DFT results

1. orthorhombic LuYAg2S4 (Imm2): r2SCAN+rVV10 ΔHf -1.52 eV atom⁻¹
2. tetragonal ThSeS (P42/mmc): HSE ΔHf -2.08 eV atom⁻¹
3. LuRu (Pm-3m): DFT-LDA ΔHf -0.40 eV atom⁻¹
4. α-Ta2C: r²SCAN ΔHf -0.70 eV atom⁻¹; vs experiment: formation enthalpy = -200 kJ/mol, or -0.692 eV per atom (give or take 0.033, derived from data at 1,740 to 1,900 K, at 298 K, from equilibrium pressures of CO)
5. cubic Os2TaGa (Fm-3m): r2SCAN+rVV10 ΔHf -0.39 eV atom⁻¹
6. orthorhombic La2AlSi (Amm2): GGA-PBEsol ΔHf -0.58 eV atom⁻¹
7. monoclinic BiNiNbO5 (Pm): r2SCAN+rVV10 ΔHf -1.88 eV atom⁻¹
8. hexagonal RbCuSe (P63/mmc): r2SCAN+rVV10 ΔHf -0.78 eV atom⁻¹
9. triclinic NbS2ICl (P-1): r2SCAN+rVV10 ΔHf -1.02 eV atom⁻¹
10. tetragonal SrZnF4 (I41/a): HSE ΔHf -3.29 eV atom⁻¹
11. tetragonal LiZnAs (P4/nmm): r²SCAN ΔHf -0.55 eV atom⁻¹
12. orthorhombic AgAuSe (Cmcm): HSE ΔHf -0.15 eV atom⁻¹
13. trigonal ScSiTe (P-3m1): r²SCAN ΔHf -0.76 eV atom⁻¹
14. monoclinic Cu2NbOCl4 (C2/m): r2SCAN+D4 ΔHf -1.30 eV atom⁻¹
15. 2H-TaS2 (P63/mmc): vdW-DF3-opt2 ΔHf -1.14 eV atom⁻¹; vs experiment: formation enthalpy = -354 kJ/mol (powder, Kubaschewski's thermochemical tables)
16. Sc2Ni3Si (P63/mmc): r²SCAN ΔHf -0.73 eV atom⁻¹
17. orthorhombic Al(HF2)F2 (Cccm): r²SCAN ΔHf -3.10 eV atom⁻¹
18. cubic BaIn2O4 (Fd-3m): GGA-PBEsol ΔHf -1.93 eV atom⁻¹
19. tetragonal CaHf4As5 (I4/m): r²SCAN ΔHf -1.17 eV atom⁻¹
20. monoclinic FrUTaO6 (P2/c), NM calculation: r²SCAN ΔHf -3.08 eV atom⁻¹
21. orthorhombic Ag3AuSe2 (Cmme): HSE ΔHf -0.17 eV atom⁻¹; vs experiment: Ag3AuSe2 (I4132): formation enthalpy = -77 kJ/mol (at 298 K, by galvanic cell measurements)
22. RbAg2TaSe4 (Ama2): r2SCAN+rVV10 ΔHf -0.76 eV atom⁻¹
23. tetragonal ScZrCuZn (P4mm): r²SCAN ΔHf -0.26 eV atom⁻¹
24. cubic NaBaSb6 (Fm-3m): GGA-PBEsol ΔHf -0.26 eV atom⁻¹